Calculated properties

| compound | symmetry | experiment | functional | result |
|---|---|---|---|---|
| Sc6AsO12 | R-3 | - | r2SCAN meta-GGA | average partial charge on scandium by Bader partitioning 2.11 e; average partial charge on arsenic by Bader partitioning 2.88 e; average partial charge on oxygen by Bader partitioning -1.30 e |
| La2Pd2Zn3 intermetallic | C2/m | - | r2SCAN meta-GGA | electronic DOS at the Fermi energy 0.52 per eV per atom |
| lithium cadmium manganese fluoride Li2CdMnF6 | R3 | - | r²SCAN+U | ΔEf -2.9 eV atom⁻¹ |
| LiOH | P4/nmm | density 1.46 g/cm³ (tetragonal, 298 K), bulk modulus 11.4 GPa (neutron powder diffraction) | r²SCAN+rVV10 | modulus of rigidity (G) 12.2 GPa; elastic modulus (E) 31.6 GPa; transverse contraction ratio 0.29; volumetric mass density 1.56 g/cc; bulk modulus 21.7 GPa; A^U 11 |
| Np3(SH)S5 | Cmc2_1 | - | r2SCAN meta-GGA | electronic DOS at the Fermi energy 0.40 per eV per atom |
| AmNi2GeP | I4mm | - | r2SCAN meta-GGA | absolute local spin moment on Am including SOC 6.02 μ_B |
| LiBa2PuO6 | Fm-3m | - | r²SCAN+U | net magnetic moment μ 0.0 μB per atom |
| Y2Pd3Cu2 intermetallic | C2/m | - | r2SCAN meta-GGA | absorption cross section per unit volume of a small sphere in water from 400 to 700 nm 19 μm²/μm³; absorption cross section per unit volume of a small sphere in water from 700 to 1350 nm 5.2 μm²/μm³ |